With HSE06+D3(BJ), we obtain for AlPSSi in P3m1, no. 156 (constrained to the AlAsSiS lattice) a theoretical bandgap of 1.84 eV.
Calculations on CaO$_{3}$Pt in Cmcm, no. 63 with hybrid DFT (HSE06) yield a volume of 11.3 Å^3/atom. In the lab, CaO3Pt (Cmcm) shows a volume of 11.40 Å³/atom (diffraction).
Calculations on Nd$_{2}$P$_{2}$PdPt in P$\bar{6}$m2, no. 187 (constrained to the La$_{2}$PtPdP$_{2}$ lattice) with DFT (PBEsol) yield a nearest-neighbor distance averaged over all atoms of 2.668 Å and a mean distance between the neodymium site and the 12 closest atoms of 3.149 Å.
Calculations on AlLa in Pm$\bar{3}$m, no. 221 (constrained to the MgLa lattice) with DFT (r2SCAN) yield a total EPC strength λ of 0.235 and an electronic MFP λ$_{e}$ (T = 300 K) of 12.23 nm.
With MS-B86bl, we obtain for TlKHgTe in F-43m a CBM effective mass of 0.33 mₑ.
With DFT (r2SCAN), we obtain for PtRh in P$\bar{6}$m2, no. 187 a DOS within ~0.2 eV of E$_{F}$ of 2.033 states/eV per atom, an average v$_{F}$ of 3.064 10⁵ m/s, a directionally averaged bare plasma frequency of 7.430 eV, a bare in-plane plasma frequency ω$_{p}$,ab of 7.404 eV, a c-axis unscreened plasma energy of 7.482 eV and an orientation-averaged ρλ product of 4.012 10⁻¹⁶ Ω m².
Calculations on CaLa2TiO6 in R3 with DFT (PBEsol) (remark: doubtful; without LO-TO splitting) yield a highest phonon wavenumber at q = 0 (without LO–TO splitting) of 675 cm^-1.
With DFT (PBEsol), we obtain for OSr$_{3}$Y in Pm$\bar{3}$m, no. 221 a theoretical bandgap of 0.00 eV.
Calculations on Ba$_{2}$HfO$_{6}$Pd in Fm$\bar{3}$m, no. 225 with r²SCAN+rVV10 (remark: doubtful: it includes the strain energy of another functional's geometry) yield an enthalpy of formation of -2.78 eV atom⁻¹.
With PBEsol+D3, we obtain for BaSrBiF in P4/nmm a Debye temperature Θ$_{D}$ from the average sound velocity of 161.3 K.
Calculations on CaCr$_{4}$MnSe$_{8}$ in F$\bar{4}$3m, no. 216 (uniaxial [111] strain of -1%) with DFT (PBEsol) yield a volume of 22.0 Å^3/atom.
With PET-MAD-S 1.6 (machine-learned potential), we obtain for As$_{3}$SSc$_{4}$ in Cmmm, no. 65 (-1% biaxial strain parallel to (001)) a lowest Γ-point phonon frequency excluding acoustic modes (imaginary reported as negative) of 102.2 cm^-1.
Calculations on C16 Al$_{2}$Cu with vdW-DF-C09 (remark: without LO-TO splitting) yield a highest phonon wavenumber at q = 0 (without LO–TO splitting) of 326 cm^-1.
With DFT (r2SCAN), we obtain for ordered InP$_{0.2}$Sb$_{0.8}$ in R3m, no. 160 (-3% biaxial strain parallel to (0001)) a lowest Γ-point phonon frequency excluding acoustic modes (imaginary reported as negative) of 25.85 cm^-1.
Calculations on HfS$_{3}$ in P2$_{1}$/m, no. 11 with MACE-MPA-0+D3(BJ) (machine-learned potential) yield a volume of 19.7 Å^3/atom.
Calculations on AlGeMo$_{6}$ in Pm$\bar{3}$, no. 200 with PET-OMat-S (machine-learned potential) yield a transverse wave speed c$_{T}$ in a polycrystalline solid of 3.565 km s⁻¹ and a Debye temperature Θ$_{D}$ from the average sound velocity of 476.8 K.
With hybrid DFT (HSE06), we obtain for Ba$_{2}$BiO$_{6}$Os in R$\bar{3}$, no. 148 (remark: not the ground state) a volume of 15.3 Å^3/atom.
Calculations on InGaAl2SbAs3 in Cm with TASK yield a m$_{h}$* (harmonic average over directions) of 0.195 mₑ.
With PET-OMAD-S (machine-learned potential), we obtain for Sc2AgSi2 in P4/mbm an enthalpy of formation of -0.73 eV atom⁻¹.
With r²SCAN-L, we obtain for CMoNZr$_{2}$ in C2, no. 5 (remark: doubtful: it includes the strain energy of another functional's geometry) an enthalpy of formation of -0.90 eV atom⁻¹.
With r²SCAN+SOC, we obtain for H$_{6}$MgNaRh in F$\bar{4}$3m, no. 216 (remark: doubtful) a m$_{h}$* (harmonic average over directions) of 0.803 mₑ.
With PBEsol on HSE06 bands + SOC, we obtain for ordered Ga$_{0.5}$Al$_{0.5}$Sb in R3m, no. 160 (-1.2% biaxial strain parallel to (0001)) a spherically averaged electron mobility μ$_{n}$ (300 K) of 5354 cm2/V·s, a directionally averaged electron mobility in the plane of the applied strain at room temperature of 5662 cm2/V·s, a μ$_{n}$ (300 K, normal to strain plane) of 4738 cm2/V·s, a directionally averaged hole mobility at room temperature of 1209 cm2/V·s, an average hole mobility in the strained plane at room temperature of 1592 cm2/V·s and a μ$_{p}$ normal to the strained plane at room temperature of 443.8 cm2/V·s. In experiments on Ga0.5Al0.5Sb (alloy, F-43m), the electron mobility is 119 cm²/(V s) (film, 4.1e+17 carriers per cm³, 300 K, Hall mobility, n-type, Te-doped, in the dark).
With PET-OMAD-S (machine-learned potential), we obtain for Mo$_{2}$V$_{3}$ in I4/mmm, no. 139 a G$_{VRH}$ of 39.21 GPa, a Young's modulus (Voigt–Reuss–Hill average) of 110.5 GPa, a stiffness matrix element C11 of 309.7 GPa, a stiffness matrix element C12 of 145.1 GPa, a stiffness matrix element C13 of 149.0 GPa and a stiffness matrix element C33 of 311.9 GPa.
With DFT (LDA), we obtain for AlB$_{2}$N$_{3}$ in Cmc2$_{1}$, no. 36 a theoretical bandgap of 4.29 eV.